According to DFT-PBEsol, NiO in P4₂/mmc (-2% uniaxial strain along [100]) (remark: without LO-TO splitting) has a highest phonon wavenumber at q = 0 (without LO–TO splitting) of 671 cm-1. Measurements on unstrained NiO (R-3m) find a highest zone-centre phonon of 398.6 cm⁻¹ (295 K, infrared reflectivity).

According to Stillinger-Weber (force field), HgZn₅SeTe₅ in P3m1 (remark: without LO-TO splitting) has a highest phonon wavenumber at q = 0 (without LO–TO splitting) of 300 cm-1.

At the PET-MAD-S 1.6 (machine-learned potential) level, VWO₅ in I4mm (remark: without LO-TO splitting) shows a highest phonon wavenumber at q = 0 (without LO–TO splitting) of 980 cm-1.

At the PET-OMat-S (machine-learned potential) level, Mg₂AuIn in Pmm2 (remark: without LO-TO splitting) shows a highest phonon wavenumber at q = 0 (without LO–TO splitting) of 257 cm-1.

According to PET-OMAD-S (machine-learned potential), CaAg₄Cd₂Sn in R-3m (remark: without LO-TO splitting) has a highest phonon wavenumber at q = 0 (without LO–TO splitting) of 202 cm-1.

According to DFT-PBE, CsKBr2 in P-3m1 (+1.5% biaxial strain in the (0001) plane) (remark: without LO-TO splitting) has a highest phonon wavenumber at q = 0 (without LO–TO splitting) of 113 cm-1.

At the PBE+D3(BJ) level, PtSeTe in P3m1 (at 2 GPa) (remark: without LO-TO splitting) shows a highest phonon wavenumber at q = 0 (without LO–TO splitting) of 193 cm-1.

At the PET-OMat-S+D3(BJ) (machine-learned potential) level, Li₂HgI₄ in I-4 (remark: without LO-TO splitting) shows a highest phonon wavenumber at q = 0 (without LO–TO splitting) of 325 cm-1.

According to PET-MAD-S 1.6 (machine-learned potential), ordered HgS₀.₅Se₀.₅ in P3m1 (remark: without LO-TO splitting) has a highest phonon wavenumber at q = 0 (without LO–TO splitting) of 262 cm-1.

At the PET-OMAD-S (machine-learned potential) level, CsGaCuAs₂ in P-4m2 (remark: without LO-TO splitting) shows a highest phonon wavenumber at q = 0 (without LO–TO splitting) of 238 cm-1.

At the PET-OMAD-S (machine-learned potential) level, CaN₂ in I4/mmm (remark: without LO-TO splitting) shows a highest phonon wavenumber at q = 0 (without LO–TO splitting) of 1563 cm-1.

According to PET-MAD-S 1.6 (machine-learned potential), Al₅C₃As in P6₃mc (remark: without LO-TO splitting) has a highest phonon wavenumber at q = 0 (without LO–TO splitting) of 879 cm-1.

At the PET-MAD-S 1.6 (machine-learned potential) level, InB₃N₄ in P3m1 (remark: without LO-TO splitting) shows a highest phonon wavenumber at q = 0 (without LO–TO splitting) of 1254 cm-1.

At the MACE-MPA-0 (machine-learned potential) level, Pb₂TiSnO₆ in I4/m (remark: without LO-TO splitting) shows a highest phonon wavenumber at q = 0 (without LO–TO splitting) of 714 cm-1.

At the DFT-r2SCAN level, HfCo₂ in Fd-3m (at 6 GPa) (remark: without LO-TO splitting) shows a highest phonon wavenumber at q = 0 (without LO–TO splitting) of 345 cm-1.

According to PBE+D3(BJ), Al4PAs3 in Cm (remark: without LO-TO splitting) has a highest phonon wavenumber at q = 0 (without LO–TO splitting) of 420 cm-1.

According to PBE+D3(BJ), 1T-TaS₂ (+1% uniaxial strain along [1-100]) (remark: without LO-TO splitting) has a highest phonon wavenumber at q = 0 (without LO–TO splitting) of 375 cm-1. In experiments on unstrained TaS2 (2H, P63/mmc), the highest zone-centre phonon is 404 cm⁻¹ (single crystal, 300 K, Raman spectroscopy).

According to PET-MAD-S 1.6+D3(BJ) (machine-learned potential), LaNbO₄ in I4₁/a (+1.5% biaxial strain in the (001) plane, other dimensions held) (remark: without LO-TO splitting) has a highest phonon wavenumber at q = 0 (without LO–TO splitting) of 753 cm-1. As measured, LaNbO4 (C2/c) has a highest zone-centre phonon of 803 cm⁻¹ (at room temperature, by Raman spectroscopy, on a polycrystal).

According to DFT-PBEsol, Ba₂ScTaO₆ in P4/mmm (+0.5% uniaxial strain along [100]) (remark: without LO-TO splitting) has a highest phonon wavenumber at q = 0 (without LO–TO splitting) of 753 cm-1.

According to EAM (force field), Fe₄CoPd₂Ni in R3m (remark: without LO-TO splitting) has a highest phonon wavenumber at q = 0 (without LO–TO splitting) of 265 cm-1.

At the DFT (LDA) level, AlSc2N3 in P-3m1 (remark: without LO-TO splitting) shows a highest phonon wavenumber at q = 0 (without LO–TO splitting) of 712 cm-1.

At the MEAM (force field) level, MnFe₇ in P2/m (remark: without LO-TO splitting) shows a highest phonon wavenumber at q = 0 (without LO–TO splitting) of 273 cm-1.

According to PET-OMat-S (machine-learned potential), ordered In₀.₂₅Al₀.₇₅N in P3m1 (-3.6% uniaxial strain along [0001]) (remark: without LO-TO splitting) has a highest phonon wavenumber at q = 0 (without LO–TO splitting) of 818 cm-1.

According to DFT-PBEsol, SiO₂ in I4₁/amd (remark: without LO-TO splitting) has a highest phonon wavenumber at q = 0 (without LO–TO splitting) of 923 cm-1. Experimentally, SiO2 (rutile (stishovite), P42/mnm) has a highest zone-centre phonon of 967 cm⁻¹ (Raman scattering).